rhombohedral BiFeO3 [R3c, rhombohedral], -1.5% strain applied along the [0001] axis; MACE-MPA-0 (machine-learned potential) (remark: without LO-TO splitting); top zone-centre optical mode 544 cm^-1; vs measured: unstrained BiFeO3 (R3c): highest zone-centre phonon = 598.84 cm⁻¹ (E mode, highest Raman-active mode)
SrCaBeP2 [Cmc21]; PBEsol; formation enthalpy -0.97 eV atom⁻¹
Fr2K2OBr2 [I4/mmm, tetragonal]; PBEsol; lowest ω_opt(Γ) (< 0 if imaginary) 27.73 cm^-1
ScS [P-6m2, hexagonal]; PBEsol; volume per atom 17.4 Å3/atom; vs measured: ScS (Fm-3m): volume = 17.23 Å³/atom (diffraction)
TiCo2Pt [P4/mmm, tetragonal], (001) biaxial strain, ε = -1.5%; r2SCAN (remark: doubtful; without LO-TO splitting); top zone-centre optical mode 265 cm^-1
Ba2SbBr [P4/mmm, tetragonal]; HSE06 (remark: doubtful); calculated minimum direct energy gap 0.305 eV
KCl2 [I4/mmm, tetragonal]; AFQMC; cohesion energy 2.700 eV atom⁻¹
HfZr4S3Se7 [P3m1, trigonal], uniaxially strained by +3% along [11-20], zero transverse strain; PBEsol0; calculated minimum direct energy gap 2.086 eV
Zr4PdPt [P4/mmm, tetragonal]; EAM (force field); single-crystal elastic constant C44 60.62 GPa; VRH Poisson's ratio 0.402; speed of sound (longitudinal, polycrystalline) 4.290 km/s; transverse elastic wave velocity in the polycrystal 1.738 km/s; Debye temperature derived from elastic moduli 212.4 K
KTaF6 [R-3, rhombohedral]; HSE06; volume per atom 23.9 Å3/atom
InGaAl2N4 [C2/m, monoclinic]; GLLB-SC; calculated band gap Eg 4.00 eV
ScAgS2 [P-3m1, trigonal]; PBEsol; reciprocal of the direction-averaged inverse hole effective mass 0.319 mₑ; polycrystalline shear modulus in the Voigt-Reuss-Hill approximation 24.36 GPa; E_VRH 66.72 GPa; single-crystal elastic constant C11 135.1 GPa; single-crystal elastic constant C12 59.17 GPa